{"formula": "bcc bismuth", "expt.": "Bi (R-3m): volume = 35.07 Å³/atom (78 K, diffraction)", "xc": "DFT (LDA)", "atomic volume [Å^3/atom]": 29.2}
{"formula": "Al4ZrC4", "sg": "P-3m1, #164", "case": "uniaxial strain ε = -1% along [1-100]", "xc": "SevenNet-0 (machine-learned potential)", "atomic volume [Å^3/atom]": 11.9}